Simulation summary

Crystal	Space group	Case	Method	Theoretical E$_{gap}$ [eV]	lab value
trigonal Cd$_{2}$CaP$_{2}$	P$\bar{3}$m1	-1.2% isotropic strain within the (0001) plane	PBEsol	0.9	unstrained Cd2CaP2 (P-3m1): band gap = 1.58 eV (powder, photoluminescence)
w-BN	P6$_{3}$mc	at 16 GPa	GW (G₀W₀@PBE)	6.7	BN (hexagonal, P63/mmc) at ambient pressure: band gap = 6.4 eV (approximate)
trigonal ZrSiC$_{2}$	P3m1	-	HSE06@PBE	1.6	-
antifluorite Li$_{2}$Se	Fm$\bar{3}$m	-	revPBE	3.6	-